Sc2Be15Zn2 [R-3m]; PBE; magnetic moment 0.00 μB/atom
Cs2TeF6 [R3m]; r²SCAN; magnetic moment 0.00 μB/atom
Ba2SiTe4 [P21/m]; diffusion Monte Carlo on cohesion (with LDA's fixed nodes, against r2SCAN+rVV10); correction by diffusion Monte Carlo to the cohesive energy -0.06 eV per atom
FeOCl-type titanium nitride bromide; HSE06+D3; volume 17.5 Å³/atom [experiment: volume 18.26 Å³/atom (diffraction)]
Cs2CrTiCl6 [C2/m]; r²SCAN; computed band gap 0.41 eV
Li8Sr2Ga9 [R3]; r²SCAN; density 4.11 g/cm³; cohesive energy 2.57 eV/atom; states at Fermi level 0.354 per eV per atom
TlAlSi2S6 [P1]; r2SCAN+rVV10; magnetic moment 0.00 μB/atom
iron(III) chloride (FeCl3) [C2/m]; r²SCAN; largest atomic moment 3.78 μB; magnetisation 0.00 T; lead of parallel spins over the best other order -8 meV per magnetic atom [experiment: FeCl3 (R-3): ordered moment 4.3 μB (for Fe, 4.2 K, neutron diffraction)]
rock-salt barium polonide; an optimally tuned hybrid (PBE-based); tuned share of exact exchange at short range 44.2 %; spread of the Wannier function that it's tuned on 3.92 Å²
Ba2AuAs [Fm-3m]; r2SCAN+rVV10; volume 31.0 Å³/atom
NaMn2AsO6 [R3]; r²SCAN; density 4.83 g/cm³; energy above competing phases 43 meV/atom; cohesive energy 4.57 eV/atom
Li3Sb5O13 [R3]; r²SCAN; density 5.12 g/cm³; energy above competing phases 51 meV/atom; cohesive energy 4.29 eV/atom
CaNiSi5 [P4mm]; r²SCAN; density 3.49 g/cm³; cohesive energy 4.49 eV/atom; states at Fermi level 0.19 per eV per atom
Cs2Zn3TeS3 [C2]; HSE06; computed band gap 3.47 eV
MnFeO3(OH) [Pmn21]; r2SCAN+U; magnetic moment 0.00 μB/atom
CH3Br [Cmc21]; r2SCAN+D4; formation energy -0.19 eV/atom
PbOsF6 [P-1]; r²SCAN; largest atomic moment 1.00 μB; magnetisation 0.00 T
ferrous orthotitanate (Fe2TiO4) [Imma]; r2SCAN+U; formation energy -2.24 eV/atom [experiment: Fe2TiO4 (Fd-3m): formation enthalpy -1515 kJ/mol (298 K)]
Sn2GeAs2 [P-3m1]; r²SCAN; formation energy -0.04 eV/atom
KPt2O6 [P-31m]; r²SCAN; volume 15.6 Å³/atom
CoPtF6 [R-3]; r2SCAN+U; density 6.20 g/cm³; energy above competing phases -88 meV/atom [experiment: density 6.09 g/cm³ (LiSbF6 type, powder)]
CsW4O12 [F-43m]; PBEsol; density 6.46 g/cm³; states at Fermi level 0.68 per eV per atom
CsKCoO3 [Aem2]; r2SCAN+U; largest atomic moment 2.84 μB; magnetisation 0.00 T; lead of parallel spins over the best other order -265 meV per magnetic atom
BiAsO4 [P21/m]; r²SCAN; formation energy -1.42 eV/atom [experiment: BiAsO4 (phase not stated): formation enthalpy -795.21 kJ/mol (298.15 K)]